First-principles data

With SevenNet-l3i5 (machine-learned potential), we obtain for ordered In0.5GaAl0.5O3 (Cm, #8) a mean atomic volume of 11 Å³/atom.
Calculations on TiN (titanium nitride) (+2% uniaxial strain along [001]) with MEAM (force field) yield a mean atomic volume of 10 Å³/atom. In experiments on unstrained TiN (Fm-3m), the volume is 9.51 Å³/atom (diffraction).
Calculations on CoNi3Al4 (P4/mmm) (-1.5% biaxial strain in the (001) plane) with EAM (force field) yield a mean atomic volume of 14 Å³/atom.
With MACE-MPA-0 (machine-learned potential), we obtain for Ta6NbC7 (R-3m, #166) (at 12 GPa) a mean atomic volume of 11 Å³/atom.
Calculations on Bi2Se (P-3m1, #164) (+1% biaxial strain in the (10-10) plane) with r2SCAN yield a mean atomic volume of 32 Å³/atom.
Calculations on EuSi3 (P4/mmm) with r2SCAN yield a mean atomic volume of 18 Å³/atom.
With MEAM (force field), we obtain for B2 MgY (started as Pmma) a mean atomic volume of 27 Å³/atom. In experiments on MgY (Pm-3m), the volume is 27.20 Å³/atom (diffraction).
With rev-vdW-DF2, we obtain for NbSnSSe3 (P3m1, #156) a mean atomic volume of 23 Å³/atom.
With PBE, we obtain for BaSrO2 (R-3m) (-3% biaxial strain in the (0001) plane) a mean atomic volume of 19 Å³/atom.
Calculations on TiAg (P-6m2, #187) with SevenNet-l3i5 (machine-learned potential) yield a mean atomic volume of 18 Å³/atom. Experimentally, TiAg (P4/mmm) has a volume of 17.17 Å³/atom (diffraction).
Calculations on Sc2TaBiO8 (I-4, #82) with r2SCAN yield a mean atomic volume of 11 Å³/atom.
Calculations on TiS2 (P-3m1) with PBE+D3(BJ) yield a mean atomic volume of 18 Å³/atom. In experiments on TiS2 (P-3m1), the volume is 19.14 Å³/atom (diffraction).
With PBEsol+D3(BJ), we obtain for beta-silicon nitride a mean atomic volume of 10 Å³/atom. When it is measured, the volume is 10.39 Å³/atom (200 K, diffraction).
Calculations on beta-TiBr3 (P63/mcm) (+3.6% biaxial strain in the (0001) plane) with LDA yield a mean atomic volume of 26 Å³/atom. Experiment gives unstrained TiBr3 (R-3) a volume of 28.21 Å³/atom (diffraction).
Calculations on HfSnTiN3 (P3m1, #156) with LDA yield a mean atomic volume of 13 Å³/atom.
Calculations on Bi2Te3 (R-3m) (+0.8% biaxial strain in the (0001) plane) with r2SCAN+D3(BJ)-ATM+SOC yield a mean atomic volume of 35 Å³/atom. As measured, unstrained Bi2Te3 (R-3m) has a volume of 33.87 Å³/atom (diffraction).
Calculations on HfWTi2O8 (Cmmm, #65) (-3% uniaxial strain along [100]) with r2SCAN yield a mean atomic volume of 11 Å³/atom.
Calculations on BiAlO3 (R3m, #160) (+1.5% biaxial strain in the (0001) plane) with r2SCAN yield a mean atomic volume of 11 Å³/atom.
Calculations on Cr2PdB (I-4, #82) with PBE yield a mean atomic volume of 11 Å³/atom.
With rigid-ion Morse (force field), we obtain for Mg4GeSiO8 (P3m1) a mean atomic volume of 11 Å³/atom.
Calculations on rutile hafnium oxide (+1% uniaxial strain along [110]) with SevenNet-0+D3(BJ) (machine-learned potential) yield a mean atomic volume of 13 Å³/atom. Experiment gives unstrained HfO2 (P21/c) a volume of 11.53 Å³/atom (diffraction).
With PET-OMat-S (machine-learned potential), we obtain for IrWO5 (Amm2, #38) a mean atomic volume of 14 Å³/atom.
Calculations on Ta2MoVC4 (C2/m, #12) (+1% biaxial strain in the (001) plane) with PBE yield a mean atomic volume of 11 Å³/atom.
With r2SCAN, we obtain for MnB2 (manganese diboride) (P6/mmm, #191) (-1.2% biaxial strain in the (11-20) plane) (remark: not the ground state; doubtful) a mean atomic volume of 8 Å³/atom. In experiments on unstrained MnB2 (P6/mmm), the volume is 7.92 Å³/atom (diffraction).